## CrSi (P213)
PBEsol results
atomic volume: 11.8 Å³/atom
measured: volume = 12.33 Å³/atom (diffraction)

## RbLi2CrO3 (#63)
PBE+U results
cell length a: 8.825 Å
lattice parameter b: 6.787 Å
cell parameter along the c axis: 6.223 Å

## HfSnSe4, sheet, on the lattice of HfSnS4
WC results
WF: 5.48 eV

## C49 HfGe2, +1% biaxial strain in the (001) plane, other dimensions held
PBEsol results
DOS within ~0.2 eV of EF: 0.270 states/eV per atom
energy difference ΔE with respect to the unstrained lattice: 2.750 meV per atom
mean in-plane stress (negative in compression): 2.650 GPa

## RuCoAg2 (#225)
SevenNet-l3i5 (machine-learned potential) results
heat of formation: 0.74 eV per atom

## VTaNbC3 (P-3m1), P-3m1 order with 0% unlike pairs
r²SCAN results
DOS within ~0.4 eV of EF: 0.421 states/eV per atom
total-energy difference E − E(ordered P3m1): 9.881 meV per atom

## InBN2 (#187)
LDA results
heat of formation: 0.81 eV per atom

## WHfSe4 (#156)
rev-vdW-DF2 results
DOS within ~0.2 eV of EF: 0.317 states/eV per atom

## Ge2In2STe4 (#160), on the lattice of Ge2Bi2STe4
vdW-DF-C09 results
DOS within ~0.2 eV of EF: 0.309 states/eV per atom

## rhombohedral KIO3 (R3m), started as R3m
rSCAN results
calculated electronic band gap: 2.91 eV
measured: KIO3 (P1): optical gap = 4.02 eV (single crystal, 298 K, optical absorption edge)

## rutile IrO2, -4.5% uniaxial strain along [001], other dimensions held
PBEsol results
calculated electronic band gap: 0.00 eV
measured: unstrained IrO2 (rutile, P42/mnm): band gap = 0 eV (metallic, no gap)

## YSc5N6 (#10)
HSE06 results
calculated electronic band gap: 0.86 eV

## YIn2N3 (#164)
WC results
lowest q = 0 optical phonon frequency ν_opt (minus sign if imaginary): 102.3 1/cm

## Ga5BN4P2 (#156)
optB88-vdW results
atomic volume: 13.3 Å³/atom

## HfCoRuSi2 (Cmme)
SCAN results
DOS within ~0.2 eV of EF: 0.534 states/eV per atom

## Cd4Te3Se (P-43m)
HSE06 results
calculated lowest direct bandgap: 1.303 eV

## ordered BiAsSe1.5Te0.5S, sheet, on the lattice of Bi2Sb2Se3TeS2
PBEsol results
calculated electronic band gap: 0.21 eV

## MnTe2 (#227)
PBE results
total magnetic moment per atom: 0.99 μB/atom

## HgSiBi2 (#156), at 4.5 GPa
PBEsol results
cell length a: 4.379 Å
cell parameter along the c axis: 7.440 Å
theoretical density: 8.691 g/cm^3
average nearest-neighbour interatomic distance: 2.660 Å
smallest first-neighbour distance of mercury: 2.754 Å
distance from mercury to the furthest atom in its first coordination sphere: 2.793 Å

## VCoNiSi3 (#160), +1.2% uniaxial strain along [0001]
PBEsol results
DOS within ~0.4 eV of EF: 0.533 states/eV per atom
energy difference ΔE with respect to the unstrained lattice: 1.615 meV per atom
σ (uniaxial, tension positive): 3.222 GPa

## ScSbSe2Te, sheet
PBE results
calculated electronic band gap: 0.69 eV

## Ni5Ge3 (#15), at 20 GPa
PBEsol results
atomic volume: 11.0 Å³/atom

## ordered W0.5Mo0.5S2 (#187), +1.8% shear strain between [1-100] and [0001]
B3LYP results
calculated electronic band gap: 1.83 eV
measured: unstrained W0.5Mo0.5S2 (alloy, P63/mmc): band gap = 1.4 eV (photoluminescence at ambient conditions)

## Cd2Zr2P3Cl3 (#12)
r2SCAN+D3(BJ) results
remark: doubtful
direction-averaged hole mass mh (harmonic mean): 1.240 mₑ

## HfZrTi2O8 (C2/m), +0.5% biaxial strain in the (100) plane
PBE results
average electron effective mass: 0.97 mₑ

## TlGaSSe, sheet
r²SCAN results
remark: doubtful
E_vac − E_VBM: 5.78 eV

## CoNi3Si8 (#65), -0.5% biaxial strain in the (001) plane
LDA results
DOS within ~0.4 eV of EF: 0.194 states/eV per atom

## Au6BSi2 (P-62m)
PBEsol results
atomic volume: 16.1 Å³/atom

## Mg6S3Te2Se (#157), +0.5% biaxial strain in the (0001) plane
PBE results
atomic volume: 27.3 Å³/atom

## ordered Na0.5Li0.5NbO3 (#146)
HSE06@PBE results
calculated electronic band gap: 5.13 eV

## NbWS2Se2 (P-6m2), -1.5% uniaxial strain along [0001]
GFN1-xTB (tight binding) results
atomic volume: 17.2 Å³/atom

## Pt10HgPbSi2 (#47), -1% biaxial strain in the (100) plane
PBEsol results
distance from platinum to the furthest atom in its first coordination sphere: 2.924 Å
lattice strain perpendicular to the (100) planes: 1.300 %